Computed values

crystal, symmetry, system, functional, remark, result, experiment
Ca₃AsN, "Imma, orthorhombic", -, r2SCAN+rVV10, -, volume 21.1 Å3/atom, Ca3AsN (Pnma): volume = 21.59 Å³/atom (diffraction)
CsKWO4, Cmcm, -, r2SCAN meta-GGA, -, ρ 4.28 g/cm³; cohesive energy per atom 5.31 eV per atom, -
YCo₂B₂ (yttrium cobalt boride), "I4/mmm, tetragonal", -, r2SCAN meta-GGA, -, "r2SCAN electron-phonon resistivity at 300 K in the lowest-resistivity direction 9.57 uOhm cm; resistivity anisotropy ρ_max/ρ_min (r2SCAN) 1.55; electrical resistivity due to phonon scattering at 77 K, calculated with Ziman's formula and the r2SCAN functional 1.11 uOhm cm; r2SCAN relative temperature coefficient of the electron-phonon resistivity, d(ln ρ)/dT, at 300 K 0.441 % per K; τ_Drude (300 K, r2SCAN) 20.8 fs; ħω_p (r²SCAN) 4.34 eV", -
CaPd2H, Fd-3m, -, r2SCAN meta-GGA, -, net magnetic moment μ 0.00 μB/atom, -
kesterite-type Cu₂ZnGeSe₄, -, -, r2SCAN meta-GGA, -, conduction-band density of states effective mass 0.07 m_e; electron effective mass in the lightest direction 0.07 m_e; m*_e along the heaviest axis 0.08 m_e; vertical energy gap from the conduction band edge to the next band up 1.62 eV; density of states effective mass of holes m_dh 0.82 m_e; hole effective mass in the lightest direction 0.52 m_e, -
Sr₂CoScPO₃, "P4/nmm, tetragonal", -, r2SCAN meta-GGA, -, ΔE_f -2.60 eV per atom, -
Ra2LuPaO6, Fm-3m, -, r2SCAN meta-GGA, without LO-TO splitting, highest-frequency Γ mode without LO–TO splitting 756 cm⁻¹, -
Cs2Ag2Cl, I4/mmm, no spin, vdW-DF3-opt2, -, ρ 5.33 g/cm³; total DOS at the Fermi energy 0.27 per eV per atom, -
AgBiSeCl₂, "Cmcm, orthorhombic", -, r2SCAN+rVV10, -, ΔE_f -0.77 eV per atom, -
Cs₂TiP₂ (cesium titanium phosphide), "Ibam, orthorhombic", -, r2SCAN meta-GGA, -, computed electronic band gap 0.64 eV, -
LiAs₃O₄Cl₂, "Pc, monoclinic", -, r2SCAN+rVV10, -, computed minimum direct energy gap 3.36 eV, -
Cs₃PO₄, "R3m, rhombohedral", -, DFT (PBEsol), -, net magnetic moment μ 0.00 μB/atom, -
Ti2BN, Cmcm, -, r2SCAN meta-GGA, -, ρ 4.96 g/cm³; decomposition energy (negative if stable) 18 meV atom⁻¹; cohesive energy per atom 6.52 eV per atom; total DOS at the Fermi energy 0.35 per eV per atom, -
Te7O12F4, C2, -, r2SCAN+rVV10, -, volume 15.1 Å3/atom, -
RaThO₃ (radium thorium oxide), "P4/mbm, tetragonal", -, r2SCAN meta-GGA, -, net magnetic moment μ 0.00 μB/atom, -
intermetallic ThBi₃, "Pm3̄m, cubic", -, r2SCAN+rVV10, -, volume 29.9 Å3/atom, -
CdCN₂, "R3̄m, rhombohedral", -, HSE06 hybrid DFT, -, electronic dielectric constant 3.97; lowest Γ-point optical vibrational wavenumber 179 cm⁻¹; maximum phonon frequency ω_max at Γ (with NAC) 2257 cm⁻¹, -
SrMg₂Sb₂ (strontium magnesium antimonide), "P3̄m1, trigonal", -, HSE06 with spin-orbit coupling where it matters, -, electron band mass 0.31 m_e, -
YBi2O4I, P4/mmm, -, r2SCAN meta-GGA, -, Fröhlich α_e 1.22; binding energy of the large electron polaron 51.3 meV; mean longitudinal optical phonon energy ħω_LO 42 meV; high-frequency relative permittivity used in polaron modelling 5.94; zero-frequency permittivity ε(0) used in polaron modelling 25.0, -
In4GeSiS4, P-3m1, -, "a calculation of effective masses (r2SCAN on HSE06's structure, without spin-orbit coupling)", or more, hole effective mass in the heaviest direction 50 m_e, -
Cu₂HgI₄ (copper mercury iodide), "I4̄, tetragonal", -, r2SCAN with spin-orbit coupling, -, linear spin-splitting coefficient at the valence band maximum (r2SCAN) 0.08 eV Å; valence-band-edge valley splitting calculated with r²SCAN 0.000 meV, -
Ca2SnO4, Pbam, -, HSE06 hybrid DFT, -, volume 13.0 Å3/atom, volume = 13.02 Å³/atom (diffraction)
Na₂Ba₂UO₂S₄, "P1̄, triclinic", -, HSE06 hybrid DFT, -, computed minimum direct energy gap 2.63 eV, -
HfP (hafnium phosphide), "Fm3̄m, cubic", -, r2SCAN meta-GGA, -, volume 17.8 Å3/atom, -
Ta2BeB2, P4/mbm, -, r2SCAN meta-GGA, -, ρ 12.04 g/cm³; cohesive energy per atom 6.97 eV per atom; total DOS at the Fermi energy 0.38 per eV per atom, -
K2PdCl4, P4/mmm, -, r2SCAN+rVV10, -, ρ 2.76 g/cm³; decomposition energy (negative if stable) -47 meV atom⁻¹; cohesive energy per atom 3.31 eV per atom, density = 2.67 g/cm³ (298 K)
intermetallic Zr₃IrGa₅, "P6̄2m, hexagonal", -, r2SCAN meta-GGA, -, ρ 8.67 g/cm³; cohesive energy per atom 5.01 eV per atom; total DOS at the Fermi energy 0.327 per eV per atom, -
TlGeSbO₆, "P312, trigonal", -, r2SCAN meta-GGA, -, volume 11.9 Å3/atom, -
Mg₂OsH₆ (magnesium osmium hydride), "Fm3̄m, cubic", -, r2SCAN meta-GGA, -, ρ 5.55 g/cm³; decomposition energy (negative if stable) -122 meV atom⁻¹; cohesive energy per atom 3.24 eV per atom, -
ThAs₂ (thorium arsenide), "I4/mmm, tetragonal", -, r2SCAN+rVV10, -, ρ 8.85 g/cm³; decomposition energy (negative if stable) 27 meV atom⁻¹; cohesive energy per atom 5.37 eV per atom; total DOS at the Fermi energy 0.29 per eV per atom, -
intermetallic RaBaPt₂, "P6̄m2, hexagonal", -, isotropic Eliashberg theory in r2SCAN, -, T_c obtained from the isotropic Eliashberg equations with the r²SCAN functional 0.0 K, -
Li4Cd3ZnP4, I-42m, "gap: HSE06, wavelength: 1550, thickness: 500", "an independent-particle absorption spectrum (r2SCAN, shifted to HSE06's gap)", -, computed energy of the absorption threshold above the fundamental gap 0.04 eV; real part of the complex refractive index at 1550 nm 3.01; birefringence value (Δn) at λ = 1550 nm 0.006, -